First-principles data

Q: What does r²SCAN give for AlZn2CuSe4 (I-42m, no. 121)?
A: The calculated band gap E_g is 1.46 eV.

Q: What does HSE give for Bi3LaTe6 (R3m, no. 160)?
A: The calculated band gap E_g is 1.19 eV.

Task: estimate the GW (G₀W₀@r2SCAN) result for Pb5ZrTi4O15 (Cmm2) (start: r²SCAN).
Answer: calculated band gap E_g 3.61 eV

Task: estimate the G0W0 with spin-orbit coupling result for Ti3Zr5Pb8O24 (Pm, no. 6).
Answer: calculated band gap E_g 3.77 eV

Task: estimate the r2SCANh result for SrMg8Zn15S24 (P1).
Answer: calculated band gap E_g 3.84 eV

Q: What does G0W0 with spin-orbit coupling give for Cd2ZnSe3 (Imm2)?
A: The calculated band gap E_g is 1.81 eV.
In the lab, Cd2ZnSe3 (alloy, P63mc) shows a band gap of 1.99 eV (295 K, photoluminescence).

Q: What does G0W0 with spin-orbit coupling give for γ-TeO2 (P212121, no. 19)?
A: The calculated band gap E_g is 4.68 eV.
In the lab, TeO2 (α, P41212) shows an optical gap of 3.75 eV.

Task: estimate the HSE result for Ti4GaN2 (Cmcm).
Answer: calculated band gap E_g 0.00 eV

Task: estimate the MS2 result for PdCu3Ga8 (P4/mmm).
Answer: calculated band gap E_g 0.00 eV

Q: What does r²SCAN give for Tl4Mg3F10 (I4/mmm)?
A: The calculated band gap E_g is 4.06 eV.

Q: What does HSE give for Sn7RuW8O32 (C2)?
A: The calculated band gap E_g is 2.03 eV.

Task: estimate the optB86b-vdW result for In2Hg2Te (R-3m, no. 166).
Answer: calculated band gap E_g 0.00 eV

Task: estimate the r²SCAN result for Nb2ScO6 (P42/mnm, no. 136).
Answer: calculated band gap E_g 0.00 eV

Task: estimate the r²SCAN result for CrAs (P63/mmc, no. 194).
Answer: calculated band gap E_g 0.00 eV
Measurements on CrAs (Pnma) find a band gap of 0 eV (a metal, no gap).

Q: What does HSE give for FeSc8V7O32 (P1)?
A: The calculated band gap E_g is 2.31 eV.

Q: What does HSE06+D3 give for Ga36TeSe35 (P3m1, no. 156)?
A: The calculated band gap E_g is 1.72 eV.